Formation energy: theory against experiment

### ScOCl (Pmmn)
| source | value | notes |
|---|---|---|
| r2SCAN | -3.272 eV/atom | calculated |
| r2SCAN+rVV10 | -3.326 eV/atom | calculated |
| rVV10 | -3.17 eV/atom | calculated |
| expt. | -957.3 kJ/mol, or -3.307 eV/atom | formation enthalpy, 298 K |

### P2Te2O9 (Cc)
| source | value | notes |
|---|---|---|
| HSE06 | -1.659 eV/atom | calculated |
| r2SCAN | -1.753 eV/atom | calculated |
| r2SCAN+rVV10 | -1.813 eV/atom | calculated |
| expt. | -2264.4 kJ/mol, or -1.8053 eV/atom | formation enthalpy, 298 K |

### SrMoO3 (Pm-3m)
| source | value | notes |
|---|---|---|
| LDA | -2.797 eV/atom | calculated |
| expt. | -306 kcal/mol, or -2.65 eV/atom | formation enthalpy, 298 K |

### Cr2(SO4)3 (R-3)
| source | value | notes |
|---|---|---|
| PBE0 | -1.694 eV/atom | calculated |
| PBEsol | -1.58 eV/atom | calculated |
| LDA | -1.8 eV/atom | calculated |
| expt. | -695.7 kcal/mol, or -1.775 eV/atom | formation enthalpy, 298 K |
| expt. | -2931 kJ/mol, or -1.7871 eV/atom | formation enthalpy, 298 K |
| expt. | -2949.7 kJ/mol, or -1.7983 eV/atom | formation enthalpy, 298 K |
| expt. | -2950 kJ/mol, or -1.799 eV/atom | formation enthalpy, hexagonal, 298 K |

### Li2S (Fm-3m)
| source | value | notes |
|---|---|---|
| LDA | -1.428 eV/atom | calculated |
| HSE06+D3 | -1.566 eV/atom | calculated |
| expt. | -441.4 kJ/mol, or -1.525 eV/atom | formation enthalpy, 298 K |
| expt. | -441 kJ/mol, or -1.52 eV/atom | formation enthalpy, 298 K |
| expt. | -446.6 kJ/mol, or -1.543 eV/atom | formation enthalpy, 298 K |

### Ni3B (Pnma)
| source | value | notes |
|---|---|---|
| vdW-DF3-opt2 | -0.261 eV/atom | calculated |
| PBEsol | -0.302 eV/atom | calculated |
| PBE0 | -0.146 eV/atom | calculated |
| expt. | -88.9 kJ/mol, or -0.23 eV/atom | formation enthalpy, orthorhombic, 298 K |

### UO2(NO3)2·6H2O (Cmc21)
| source | value | notes |
|---|---|---|
| r2SCAN+rVV10 | -1.204 eV/atom | calculated |
| expt. | -3200 kJ/mol for UO2(NO3)2(H2O)6, or -1.144 eV/atom | formation enthalpy, 298 K |
| expt. | -3167.5 kJ/mol for UO2(NO3)2(H2O)6, or -1.132 eV/atom | formation enthalpy, single crystal, 298.15 K, solution calorimetry |
| expt. | -3197.8 kJ/mol for UO2(NO3)2(H2O)6, or -1.1429 eV/atom | formation enthalpy, 298 K |

### Rb2SeO4 (Pnma)
| source | value | notes |
|---|---|---|
| r2SCAN | -1.547 eV/atom | calculated |
| expt. | -1124 kJ/mol, or -1.664 eV/atom | formation enthalpy, orthorhombic, 298 K |
| expt. | -1114.2 kJ/mol, or -1.6497 eV/atom | formation enthalpy, 298 K |
| expt. | -1116.5 kJ/mol, or -1.6531 eV/atom | formation enthalpy, powder, 298.15 K, solution calorimetry |

### spinel Na2WO4
| source | value | notes |
|---|---|---|
| PBEsol | -2.173 eV/atom | calculated |
| LDA | -2.378 eV/atom | calculated |
| HSE06 | -2.162 eV/atom | calculated |
| expt. | -1545 kJ/mol, or -2.287 eV/atom | formation enthalpy, reaction calorimetry |

### zinc-blende BeS (F-43m)
| source | value | notes |
|---|---|---|
| PBE | -1.071 eV/atom | calculated |
| HSE06 | -1.197 eV/atom | calculated |
| PBEsol | -1.101 eV/atom | calculated |
| expt. | -56 kcal/mol, or -1.21 eV/atom | formation enthalpy, zincblende, 298.15 K, solution calorimetry |
| expt. | -234.3 kJ/mol, or -1.2142 eV/atom | formation enthalpy, 298 K |
| expt. | -233.9 kJ/mol, or -1.212 eV/atom | formation enthalpy, 298 K |
| expt. | -234 kJ/mol, or -1.213 eV/atom | formation enthalpy, 298 K |

### hexagonal BN
| source | value | notes |
|---|---|---|
| r2SCAN+rVV10 | -1.409 eV/atom | calculated |
| HSE06+D3 | -1.355 eV/atom | calculated |
| LDA | -1.53 eV/atom | calculated |
| expt. | -254.4 kJ/mol, or -1.318 eV/atom | formation enthalpy, hexagonal, 298 K |
| expt. | -60.7 kcal/mol, or -1.32 eV/atom | formation enthalpy, hexagonal, 298 K, combustion calorimetry |

### MoPt2-type VPt2 (Immm)
| source | value | notes |
|---|---|---|
| PBE | -0.557 eV/atom | calculated |
| HSE06 | -0.645 eV/atom | calculated |
| PBEsol | -0.575 eV/atom | calculated |
| expt. | -111.6 kJ/mol, or -0.3856 eV/atom | formation enthalpy, direct synthesis calorimetry at 1473 K |

### kieserite (MgSO4·H2O)
| source | value | notes |
|---|---|---|
| PBE | -1.654 eV/atom | calculated |
| HSE06 | -1.741 eV/atom | calculated |
| PBEsol | -1.768 eV/atom | calculated |
| expt. | -1602.1 kJ/mol for MgSO4(H2O), or -1.845 eV/atom | formation enthalpy, kieserite, 298 K |
| expt. | -380.4 kcal/mol for MgSO4(H2O), or -1.833 eV/atom | formation enthalpy, 298 K |
| expt. | -1601.2 kJ/mol for MgSO4(H2O)1, or -1.8439 eV/atom | formation enthalpy, 298 K |

### Cs2SeO4 (Pnma)
| source | value | notes |
|---|---|---|
| r2SCAN | -1.561 eV/atom | calculated |
| HSE06 | -1.443 eV/atom | calculated |
| expt. | -272.34 kcal/mol, or -1.6871 eV/atom | formation enthalpy, 298 K |
| expt. | -1138.7 kJ/mol, or -1.686 eV/atom | formation enthalpy, single crystal, 298.15 K, solution calorimetry |

### zincochromite (ZnCr2O4)
| source | value | notes |
|---|---|---|
| PBEsol | -1.904 eV/atom | calculated |
| PBE | -1.867 eV/atom | calculated |
| PBE0 | -2.218 eV/atom | calculated |
| expt. | -1554 kJ/mol, or -2.3008 eV/atom | formation enthalpy, 298 K |

### RbCdCl3 (Pnma)
| source | value | notes |
|---|---|---|
| HSE06+D3 | -1.743 eV/atom | calculated |
| r2SCAN | -1.768 eV/atom | calculated |
| PBE | -1.512 eV/atom | calculated |
| expt. | -856.3 kJ/mol, or -1.775 eV per atom | formation enthalpy, by solution calorimetry |